We ran DFT-r2SCAN on the (010) surface of Sr2Ga6O11 (Pnnm) and found that its surface energy is 1.29 J/m². When the rhombohedral Mg2Co3Si(01-12) surface (R-3m) is calculated with DFT-r2SCAN, the surface energy is 1.84 J/m². We ran DFT-r2SCAN on the tetragonal SmMn2Si2(1 0 5) surface (I4/mmm) and found that its work function Φ is 3.50 eV. We ran DFT-r2SCAN on Ba8In6O17 (C2/m) and found that its bulk modulus K is 87 GPa. When rhombohedral SrZn(CO3)2 (R-3) is calculated with DFT-HSE06, the theoretical smallest direct gap is 6.83 eV and the theoretical Eg (with SOC) is 6.12 eV. When rhombohedral ZrTa3C4 (R-3m) is calculated with DFT-r2SCAN, the formation energy is -0.79 eV/atom. When the Zr2AlN MAX phase(10-10) surface is calculated with r2SCAN+rVV10, the work function Φ is 3.72 eV. When monoclinic Pd4PbGeAs2 (Pm) is calculated with r2SCAN+rVV10, the formation energy is -0.31 eV/atom. We ran DFT-r2SCAN on the C1b MnAuSn(1 1 1) surface and found that its r2SCAN molecular adsorption energy of NH3 is -0.98 eV. When monoclinic ordered KTe0.5Se1.5 (P21/c) is calculated with DFT-HSE06, the theoretical smallest direct gap is 2.62 eV and the theoretical Eg (with SOC) is 2.46 eV. We ran r2SCAN+rVV10 on the tetragonal HfBeBi(2 0 1) surface (P4/nmm) and found that its work function Φ is 4.23 eV. We ran DFT-r2SCAN on m-Nb12O29 and found that its atomic volume is 14.1 Å^3/atom. In experiments on it, the volume is 13.96 Å³/atom (diffraction). When the monoclinic Sc2Ta3Ge4(1 0 0) surface (P21/c) is calculated with DFT-r2SCAN (remark: on (100), with the saddle 1.11 eV below the gas), the activation barrier Ea for dissociative adsorption of H2O(g) calculated with the r2SCAN functional is 0.00 eV. We ran RPBE on the rhombohedral Ti2NbMo2(11-20) surface (R-3m) and found that its DFT-RPBE adsorption energy E_ads of O is -2.72 eV, its DFT-RPBE adsorption energy E_ads of C is 0.56 eV and its ΔE_C* − ΔE_O* (RPBE) is 3.28 eV. We ran DFT-r2SCAN on cubic CaYIr4 (F-43m) and found that its D_calc is 13.96 g/cm³, its energy above the convex hull of competing phases is -2 meV atom⁻¹, its E_coh per atom is 6.50 eV/atom and its total density of states (TDOS) at EF is 0.89 per eV per atom. We ran DFT-r2SCAN on monoclinic Na2Sc3Te6 (C2/m) and found that its theoretical Eg is 0.00 eV.